Relaxed structures from a DFT study of interstitial Al in La2O3 (P-3m1)

They can include metastable forms and reference structures, such as a clean host or a free molecule. Learned potentials proposed many of the starting structures, and made any amorphous part.

A periodic cell (AlLa24O36, net moment 1 μB), relaxed in HSE06:
61
Lattice="7.8705 0 -6.1266 -3.9353 6.8161 -6.1266 3.9353 6.8161 6.1266" pbc="T T T"
O 1.459 5.408 -8.427
O 5.914 5.659 -8.235
O 3.865 9.116 -8.116
La 3.79 4.578 -7.771
La 1.885 7.821 -7.801
La 5.942 7.985 -7.684
O 6.11 10.11 -6.345
O 3.627 6.676 -6.224
O 1.991 3.399 -6.076
O 6.018 3.404 -6.093
O -0.061 6.971 -6.138
La 3.837 8.882 -5.047
La 6.067 12.644 -4.864
La 3.864 2.265 -4.691
La 0.054 9.124 -4.677
La 5.945 5.544 -4.644
La 2.04 5.659 -4.554
La 7.713 9.123 -4.599
La 7.854 2.273 -4.548
O 4.032 11.247 -4.462
La -2.093 5.861 -4.448
O -0.064 4.58 -4.179
O 5.741 7.748 -4.153
O 7.952 11.371 -4.069
O 5.815 1.16 -4.039
O 2.059 7.953 -3.969
O 3.963 4.521 -3.946
O 7.929 4.536 -3.882
O -1.93 8.102 -3.905
Al 5.075 10.609 -3.107
O 0.064 9.05 -2.275
O 0.014 2.314 -2.22
O 3.903 2.271 -2.235
O 1.988 5.68 -2.189
O 5.925 5.678 -2.156
O 3.903 9.544 -2.228
O 9.866 5.714 -2.08
O 7.922 9.063 -2.139
O 2.036 12.465 -2.13
La 5.876 7.999 -1.623
La 0.012 11.273 -1.578
La 1.962 1.172 -1.516
La 3.965 4.514 -1.53
La 0.019 4.565 -1.509
La 7.886 4.595 -1.47
La 2.014 8.005 -1.542
La 9.841 8.026 -1.547
La 3.644 11.498 -0.768
O 3.948 7.029 -0.115
O 1.842 10.129 -0.09
O 5.771 3.338 -0.019
O 1.961 3.421 -0.041
O 0.069 6.726 -0.041
O 7.829 6.903 -0.024
O 0.051 0.1 0.06
La 1.942 5.712 1.525
La 5.981 5.672 1.543
La 3.924 9.013 1.547
O 3.953 4.616 2.121
O 1.944 7.948 2.171
O 5.874 7.901 2.191

A periodic cell (AlLa24O36, charge -1), relaxed in HSE06:
61
Lattice="7.8705 0 -6.1266 -3.9353 6.8161 -6.1266 3.9353 6.8161 6.1266" pbc="T T T"
O 5.964 5.631 -8.217
O 3.815 9.158 -8.015
La 3.805 4.62 -7.829
La 1.9 7.766 -7.84
La 5.877 7.962 -7.72
O 6.117 10.052 -6.348
O 3.651 6.672 -6.247
O 6.034 3.384 -6.084
O -0.046 6.97 -6.127
La 3.872 8.901 -5.099
La 6.161 12.633 -4.821
La 3.821 2.276 -4.697
La 5.959 5.526 -4.657
La 0.08 9.144 -4.683
La 2.039 5.677 -4.575
La 7.716 9.075 -4.617
La 7.819 2.234 -4.501
O 4.049 11.283 -4.502
La -2.1 5.907 -4.444
O -0.051 4.572 -4.17
O 5.729 7.736 -4.18
O 8.017 11.3 -4.152
O 5.737 1.158 -4.092
O 3.948 4.525 -3.971
O 2.083 7.971 -4.011
O -1.9 8.176 -3.929
O 7.938 4.521 -3.845
Al 5.052 10.615 -3.129
O 0.077 9.026 -2.269
O 3.884 9.559 -2.256
O 5.372 12.209 -2.299
O 0.012 2.306 -2.199
O 3.909 2.272 -2.231
O 1.994 5.701 -2.221
O 5.912 5.687 -2.198
O 7.922 9.076 -2.172
O 2.03 12.452 -2.095
O 9.87 5.722 -2.01
La 2.037 8.012 -1.569
La 5.89 7.998 -1.622
La 1.97 1.17 -1.498
La 3.964 4.516 -1.539
La 0.051 4.558 -1.506
La 9.823 8.044 -1.515
La 0.002 11.241 -1.55
La 7.864 4.645 -1.424
La 3.649 11.477 -0.741
O 2.011 3.471 -0.076
O 3.952 7.014 -0.105
O 7.682 6.968 -0.105
O 1.884 10.047 -0.105
O 5.736 3.49 0.035
O 0.096 6.669 0.021
O 0.085 0.128 0.074
O 5.88 10.191 0.05
La 1.932 5.694 1.546
La 5.962 5.664 1.558
La 3.907 9.004 1.565
O 3.938 4.615 2.184
O 1.949 7.922 2.203
O 5.856 7.901 2.224

A periodic cell (AlLa24O36, net moment 1 μB), relaxed in DD-RSH-CAM with forces of up to 0.14 eV/Å left:
61
Lattice="7.8705 0 -6.1266 -3.9353 6.8161 -6.1266 3.9353 6.8161 6.1266" pbc="T T T"
O 5.916 5.657 -8.234
O 3.866 9.121 -8.1
La 3.782 4.577 -7.78
La 1.883 7.816 -7.801
La 5.949 7.988 -7.69
O 6.127 10.094 -6.349
O 3.598 6.677 -6.227
O 1.999 3.398 -6.076
O 6.04 3.406 -6.09
O -0.069 6.973 -6.139
O 7.918 0.114 -6.049
La 3.836 8.875 -5.043
La 6.081 12.653 -4.858
La 3.861 2.268 -4.688
La 0.059 9.124 -4.675
La 5.952 5.538 -4.632
La 2.039 5.653 -4.555
La 7.704 9.112 -4.589
La 7.852 2.279 -4.536
O 4.03 11.249 -4.463
La -2.098 5.867 -4.437
O -0.07 4.577 -4.2
O 5.735 7.737 -4.159
O 7.956 11.362 -4.079
O 5.81 1.168 -4.036
O 2.064 7.95 -3.969
O 3.967 4.521 -3.943
O 7.931 4.542 -3.866
O -1.931 8.107 -3.901
Al 5.044 10.621 -3.11
O 0.064 9.053 -2.281
O 5.382 12.209 -2.307
O 0.016 2.313 -2.222
O 3.903 2.274 -2.242
O 1.998 5.675 -2.196
O 5.925 5.674 -2.154
O 3.907 9.555 -2.237
O 9.865 5.713 -2.078
O 7.924 9.062 -2.138
O 2.033 12.471 -2.128
La 2.016 8.007 -1.551
La 5.874 8.005 -1.629
La 9.841 8.031 -1.554
La 0.014 11.272 -1.582
La 1.966 1.179 -1.52
La 3.965 4.506 -1.534
La 0.027 4.566 -1.516
La 7.888 4.602 -1.462
La 3.638 11.496 -0.76
O 3.944 7.052 -0.125
O 1.844 10.116 -0.095
O 5.766 3.331 -0.017
O 1.967 3.424 -0.042
O 0.082 6.71 -0.047
O 7.819 6.913 -0.028
La 1.939 5.711 1.53
La 3.924 9.005 1.548
La 5.983 5.67 1.55
O 3.955 4.619 2.123
O 1.948 7.94 2.176
O 5.879 7.897 2.193

A periodic cell (AlLa24O36, charge -1), relaxed in DD-RSH-CAM:
61
Lattice="7.8705 0 -6.1266 -3.9353 6.8161 -6.1266 3.9353 6.8161 6.1266" pbc="T T T"
O 5.966 5.634 -8.217
O 3.811 9.16 -7.986
La 3.801 4.621 -7.843
La 1.897 7.759 -7.843
La 5.883 7.97 -7.727
O 3.623 6.665 -6.261
O 6.136 10.022 -6.347
O 6.065 3.386 -6.082
O -0.054 6.972 -6.126
La 3.878 8.891 -5.1
La 6.176 12.639 -4.818
La 3.814 2.271 -4.694
La 0.084 9.151 -4.679
La 5.963 5.516 -4.648
La 2.041 5.674 -4.578
La 7.713 9.07 -4.608
La 7.814 2.238 -4.492
O 4.046 11.281 -4.503
La -2.098 5.922 -4.435
O -0.055 4.572 -4.196
O 5.727 7.728 -4.195
O 8.027 11.301 -4.173
O 5.733 1.159 -4.094
O 3.951 4.52 -3.974
O 2.09 7.974 -4.019
O -1.903 8.189 -3.926
O 7.934 4.523 -3.824
Al 5.025 10.633 -3.136
O 0.081 9.026 -2.278
O 3.891 9.57 -2.271
O 5.359 12.198 -2.302
O 0.015 2.304 -2.197
O 3.907 2.273 -2.236
O 2 5.697 -2.233
O 5.91 5.684 -2.204
O 7.93 9.075 -2.17
O 2.025 12.453 -2.088
O 9.867 5.719 -1.99
La 2.048 8.015 -1.581
La 5.888 8.003 -1.623
La 1.974 1.171 -1.5
La 3.962 4.511 -1.545
La 0.057 4.56 -1.509
La 9.828 8.048 -1.518
La 0.004 11.231 -1.548
La 7.853 4.652 -1.419
La 3.645 11.473 -0.735
O 2.021 3.483 -0.08
O 3.946 7.042 -0.114
O 7.651 6.973 -0.107
O 1.893 10.022 -0.113
O 5.724 3.515 0.041
O 0.112 6.641 0.024
O 5.887 10.185 0.05
O 0.084 0.148 0.098
La 1.926 5.692 1.557
La 5.963 5.662 1.565
La 3.906 8.997 1.568
O 3.94 4.62 2.193
O 1.951 7.915 2.216
O 5.859 7.896 2.23

A periodic cell (AlLa24O36, charge +1), relaxed in HSE06 with forces of up to 0.11 eV/Å left:
61
Lattice="7.8705 0 -6.1266 -3.9353 6.8161 -6.1266 3.9353 6.8161 6.1266" pbc="T T T"
O 1.532 5.383 -8.34
O 5.897 5.677 -8.2
O 3.923 9.034 -8.141
La 1.883 7.827 -7.716
La 3.831 4.489 -7.645
La 6.03 7.989 -7.618
O 6.115 10.163 -6.289
O 3.656 6.654 -6.193
O 5.986 3.36 -6.065
O -3.875 6.894 -6.063
O -0.026 6.969 -6.109
O 1.888 10.075 -6.149
O 2.098 3.35 -6.02
La 3.868 8.878 -4.979
La 6 12.586 -4.934
La 3.94 2.237 -4.644
La 7.895 2.273 -4.565
La 5.952 5.543 -4.614
La 0.069 9.092 -4.638
La 2.074 5.643 -4.518
La 7.739 9.179 -4.542
La -2.052 5.8 -4.427
O 4.025 11.227 -4.349
O -0.031 4.57 -4.151
O 5.801 7.748 -4.144
O 5.954 1.04 -3.948
O 3.998 4.506 -3.896
O 7.942 4.522 -3.893
O 2.089 7.941 -3.913
O -1.945 8.025 -3.86
O 7.89 11.528 -3.917
Al 5.127 10.597 -3.032
O 0.047 2.321 -2.205
O 3.948 2.255 -2.213
O 0.089 9.062 -2.248
O 2.019 5.666 -2.149
O 5.959 5.656 -2.131
O 9.862 5.697 -2.091
O 7.968 9.033 -2.125
O 3.959 9.528 -2.133
O 2.061 12.468 -2.117
La 5.917 7.976 -1.587
La 9.893 8.003 -1.558
La 0.04 11.304 -1.569
La 1.987 1.17 -1.491
La 3.991 4.5 -1.489
La 7.901 4.523 -1.503
La 0.046 4.573 -1.494
La 2.029 7.985 -1.495
La 3.652 11.509 -0.759
O 0.108 6.758 -0.075
O 3.988 6.998 -0.09
O 1.964 3.392 -0.011
O 7.889 6.862 0.038
O 1.795 10.22 -0.002
La 1.973 5.715 1.528
La 6.003 5.667 1.554
La 3.99 9.004 1.559
O 3.978 4.599 2.117
O 5.92 7.889 2.219
O 1.982 7.957 2.162

A periodic cell (AlLa24O36, charge +1), relaxed in DD-RSH-CAM:
61
Lattice="7.8705 0 -6.1266 -3.9353 6.8161 -6.1266 3.9353 6.8161 6.1266" pbc="T T T"
O 1.516 5.376 -8.35
O 5.898 5.674 -8.199
O 3.929 9.038 -8.134
La 3.815 4.496 -7.651
La 1.883 7.834 -7.718
La 6.036 7.989 -7.625
O 6.135 10.16 -6.297
O 3.621 6.657 -6.194
O 1.88 10.056 -6.152
O 5.995 3.359 -6.054
O -3.88 6.891 -6.054
O -0.033 6.974 -6.114
O 2.11 3.35 -6.02
La 3.864 8.871 -4.978
La 6.003 12.592 -4.928
La 3.939 2.231 -4.638
La 7.896 2.269 -4.56
La 5.96 5.538 -4.601
La 0.069 9.091 -4.636
La 2.081 5.638 -4.514
La 7.743 9.188 -4.548
La -2.052 5.799 -4.414
O 4.025 11.222 -4.357
O -0.029 4.571 -4.169
O 5.805 7.746 -4.157
O 5.958 1.039 -3.939
O 4.003 4.505 -3.897
O 7.945 4.519 -3.887
O 2.091 7.936 -3.908
O -1.945 8.022 -3.857
O 7.89 11.53 -3.915
Al 5.101 10.612 -3.038
O 0.091 9.057 -2.254
O 0.044 2.321 -2.207
O 3.94 2.255 -2.216
O 2.019 5.656 -2.151
O 5.96 5.657 -2.127
O 9.869 5.695 -2.086
O 7.966 9.04 -2.125
O 3.963 9.545 -2.139
O 2.06 12.469 -2.111
La 5.914 7.982 -1.593
La 9.889 8.005 -1.561
La 0.043 11.292 -1.579
La 1.983 1.173 -1.496
La 3.994 4.495 -1.498
La 7.905 4.528 -1.505
La 0.043 4.571 -1.491
La 2.034 7.98 -1.498
La 3.647 11.515 -0.751
O 0.124 6.746 -0.084
O 3.986 7.028 -0.096
O 1.963 3.383 -0.011
O 7.897 6.861 0.049
O 1.799 10.224 -0.014
La 1.97 5.713 1.539
La 6.007 5.67 1.571
La 3.986 9.001 1.563
O 3.98 4.601 2.113
O 5.918 7.89 2.221
O 1.985 7.953 2.168
